Calculated properties

formula & symmetry & system & experiment & method & remark & cell volume per atom [Å³/atom] \\
\hline
O12 Sb6 W1 & #148 & - & - & MACE-MPA-0 (machine-learned potential) & - & 17.5 \\
Zr2TiNb6 & Fmmm & at 3 GPa & - & HSEsol & - & 18.1 \\
AuAgIn4 & P4/mmm & - & - & GGA-PBEsol & - & 23.4 \\
Cr-Pt compound Cr$_{2}$Pt & #227 & - & - & r²SCAN & - & 12.5 \\
O4 Sb1 Sc1 & #65 & - & - & DFT-LDA & - & 11.7 \\
calcium magnesium titanium oxide CaMgTi$_{4}$O$_{8}$ & #38 & - & - & SOGGA11 & - & 10.5 \\
titanium molybdenum vanadium carbide Ti$_{4}$MoV$_{3}$C$_{4}$ & #160 & - & - & SG4 & - & 11.9 \\
Ge1 Si1 & #69 & 3 GPa & - & Tersoff (force field) & doubtful: it relaxed to a cell whose proportions differ from the given one's by over 8% & 21.7 \\
strontium zinc arsenide Sr$_{2}$ZnAs$_{2}$ & #156 & - & - & PET-OMat-S (machine-learned potential) & - & 30.1 \\
yttrium aluminum arsenide Y$_{3}$AlAs$_{4}$ & #160 & - & - & r²SCAN & - & 30.9 \\
H1 Mg1 P1 Ra1 & #156 & biaxially strained by -1% in the (0001) plane & - & rVV10+SOC & - & 22.8 \\
rutile tin dioxide & #136 & uniaxial strain ε = -0.8% along [110] & unstrained SnO2 (P42/mnm): volume 11.97 Å³/atom (diffraction) & HISS & - & 11.7 \\
Rh-Cu-Al compound Rh$_{3}$CuAl$_{4}$ & #123 & - & - & LAK & - & 13.5 \\
FrBiBr6 & R-3 & +1.5% biaxial strain in the (11-20) plane & - & HSE & - & 41.3 \\
lithium peroxide & #12 & uniaxial strain ε = -2.4% along [010] & unstrained LiO (P63/mmc): volume 8.37 Å³/atom (diffraction) & SCAN & - & 8.7 \\
AuAg3In2 & Amm2 & - & - & GGA-PBEsol & - & 18.3 \\
W-Mo-Ni compound WMoNi$_{2}$ & #6 & - & - & r²SCAN & - & 13.0 \\
D03 Cu$_{3}$Al & - & biaxially strained by +2% in the (111) plane & - & r²SCAN & - & 12.5 \\
dhcp palladium & - & uniaxial strain ε = +1.6% along [11-20] & unstrained Pd (Fm-3m): volume 14.71 Å³/atom (diffraction) & HSE & - & 14.9 \\
Hf1 Pt1 Se3 Te1 & #156 & - & - & HSE06+D3(BJ) & - & 23.0 \\
Al2 Ge1 Se1 & #122 & biaxially strained by +2% in the (001) plane & - & SevenNet-0 (machine-learned potential) & - & 24.1 \\
Hg1 S1 Se1 Zn1 & #156 & - & - & r²SCAN & - & 24.2 \\
As5 In6 Sb1 & #25 & - & - & GGA-PBEsol & - & 29.2 \\
lanthanum zinc germanide La$_{3}$Zn$_{2}$Ge & #65 & - & - & BEEF-vdW & - & 27.0 \\
Ru-Pt compound Ru$_{2}$Pt & #71 & - & - & HISS & - & 13.7 \\
Ca2Pb3O8 & C2/m & at 10 GPa & - & vdW-DF3-opt2 & - & 14.1 \\
Hg4 Po2 S1 Se1 & #82 & - & - & HSE & - & 32.8 \\
Rb3O4F & I4/mmm & - & - & MS-B86bl & - & 23.1 \\
indium monoselenide & #12 & uniaxial strain ε = -1.5% along [001] & - & vdW-DF2 & - & 32.2 \\
Ba-Zn-In compound BaZnIn$_{3}$ & #119 & - & - & r2SCAN+D4+SOC & - & 27.6 \\
C2 Sc4 Se1 Sn1 & #187 & - & - & MACE-MPA-0 (machine-learned potential) & - & 17.4 \\
Y-Rh-Ni compound YRhNi$_{2}$ & #12 & - & - & r2SCAN+rVV10 & - & 14.7 \\